Calculated properties

optB88-vdW gives trigonal HgZn3S3Se (P3m1, #156) (remark: without LO-TO splitting) a top optical phonon of 324 cm⁻¹.

In experiments on LiF (Fm-3m), the band gap is 14.2 eV (bulk). RPBE gives cubic LiF (Fm-3m, #225) a calculated band gap of 8.34 eV.

When CrN (Fm-3m) is measured, the highest zone-centre phonon is 403 cm⁻¹ (film, 300 K, far-infrared ellipsometry). PBEsol gives rock-salt CrN (Fm-3m) (remark: not the ground state; without LO-TO splitting) a top optical phonon of 287 cm⁻¹.

r2SCAN predicts that cubic PbTiO3 (Pm-3m, #221) (on the lattice of PbSnO3) has a mean distance to the nearest neighbour of 2.209 Å and a mean distance from the Ti site to its 6 nearest neighbours of 2.040 Å.

PBE+U predicts that rhombohedral Eu2Ni12Ga5 (R-3m, #166) has a net moment of 0.71 μB per atom.

r2SCAN predicts that Hf2ZrTiO8 (Cm) (at 2 GPa) has a volume of 13.2 Å³ per atom.

PBEsol gives CoNi2Al3 (P2/m) an energy of formation of -0.65 eV per atom.

LDA gives NbWO4 (Cmmm) (-1.6% biaxial strain in the (100) plane) a density of states within about 0.2 eV of the Fermi level of 0.450 states/eV per atom, an energy relative to the unstrained cell of 13.70 meV/atom and a mean in-plane stress, positive in tension of -12.31 GPa.

vdW-DF-cx gives tetragonal MnFeCo (I4mm, #107) (-1% uniaxial strain along [110]) (remark: doubtful) a net moment of 0.28 μB per atom.

PBE gives tetragonal TiWRh3Co3 (P-4m2, #115) a calculated band gap of 0.00 eV.

LDA predicts that tetragonal KN3 (P4/mmm, #123) (on the lattice of RbN3) has a hole mass (harmonic mean over directions) of 1.906 m_e.

PBEsol gives rhombohedral NiCoO2 (R-3m, #166) (on the lattice of PtCoO2) a mean Fermi velocity of 1.548 10⁵ m/s and a largest spin moment on one atom of 0.520 μB.